First-principles data

SOGGA11 run on tetragonal Pd2PtMg (space group P4/mmm, tetragonal) finished: frequency of the lowest Γ-point optical mode (negative values denote imaginary frequencies) = 117.3 cm⁻¹
r²SCAN+SOC run on monoclinic Sc3Se2S2 (space group C2/m, monoclinic) finished: calculated band gap = 0.00 eV
PET-OMAD-S (machine-learned potential) run on L12 InPt3 (space group Pm-3m, cubic), under biaxial strain of +1.6% in the (111) plane (remark: without LO-TO splitting) finished: highest-frequency Γ mode without LO–TO splitting = 183 cm⁻¹
DFT (PBEsol) run on ZrNi2P2 (space group P-3m1) finished: ΔHf = -1.00 eV/atom
r²SCAN+D3(BJ) run on monoclinic Bi2SrO4 (space group C2/m, monoclinic), under biaxial strain of +1.5% in the (100) plane finished: frequency of the lowest Γ-point optical mode (negative values denote imaginary frequencies) = 34.42 cm⁻¹
PET-OMat-S (machine-learned potential) run on tetragonal NiZr2La (space group P4/mmm, tetragonal) finished: ΔHf = -0.06 eV/atom
r2SCAN meta-GGA run on monoclinic AlSbO4 (space group P21/c, monoclinic), lattice parameters set to ScSbO4 values finished: frequency of the lowest Γ-point optical mode (negative values denote imaginary frequencies) = 131.7 cm⁻¹, one-third of the trace of the high-frequency dielectric tensor = 4.176, direction-averaged n(0) = 2.044
r2SCAN meta-GGA run on dreyerite (VBiO4), +1.6% [100] uniaxial strain finished: mean atomic volume = 14.5 Å³ per atom; vs observed: unstrained VBiO4 (I41/amd): volume 14.63 Å³/atom (diffraction)
DFT (PBEsol) run on rhombohedral RhNaF6 (space group R-3, rhombohedral) finished: polycrystalline transverse sound velocity = 1.333 km/s, Debye characteristic temperature from elastic data = 174.9 K
DFT (PBEsol) run on rhombohedral NbHf2C2 (space group R-3m, rhombohedral) finished: ΔHf = -0.75 eV/atom
DFT (PBEsol) run on tetragonal NiRh2Ta (space group P4/mmm, tetragonal) finished: frequency of the lowest Γ-point optical mode (negative values denote imaginary frequencies) = 127.7 cm⁻¹, ab-plane electron-phonon resistivity at 300 K = 18.16 micro-ohm cm, c-axis ρe-ph at 300 K = 20.75 micro-ohm cm, λep = 0.274, electronic mean free path at T = 300 K = 7.235 nm
r2SCAN meta-GGA run on B1 InAs (remark: without LO-TO splitting) finished: highest-frequency Γ mode without LO–TO splitting = 115 cm⁻¹; vs observed: InAs (F-43m): highest zone-centre phonon 221.8 cm⁻¹ (polycrystal, 295 K, micro-Raman)
r2SCAN meta-GGA run on monoclinic Bi3Al2Ga3Sb2 (space group C2, monoclinic), under biaxial strain of +0.8% in the (001) plane finished: frequency of the lowest Γ-point optical mode (negative values denote imaginary frequencies) = 54.74 cm⁻¹
HSE06 hybrid DFT run on orthorhombic CuSr2O3 (space group Immm, orthorhombic), under biaxial strain of +1.2% in the (001) plane finished: mean atomic volume = 14.7 Å³ per atom; vs observed: unstrained CuSr2O3 (Immm): volume 14.54 Å³/atom (diffraction)
r2SCAN meta-GGA run on monoclinic NaO2Cl (space group C2/c, monoclinic), -0.5% [001] uniaxial strain finished: lattice constant a = 6.525 Å, lattice parameter b = 6.385 Å, c = 6.398 Å, D_calc = 2.556 g/cm3, average nearest-neighbor distance = 1.776 Å, shortest Na–neighbor distance in the first coordination shell = 2.384 Å; vs observed: NaO2Cl (C2/c): b = 6.442 Å (diffraction, on the paper's own axes); unstrained NaO2Cl (C2/c): density 2.468 g/cm³
DFT (PBEsol) run on tetragonal Na2N3Br (space group P4/mbm, tetragonal) finished: frequency of the lowest Γ-point optical mode (negative values denote imaginary frequencies) = 14.89 cm⁻¹, one-third of the trace of the high-frequency dielectric tensor = 2.959, direction-averaged n(0) = 1.720, birefringence Δn (ne − no) = -0.185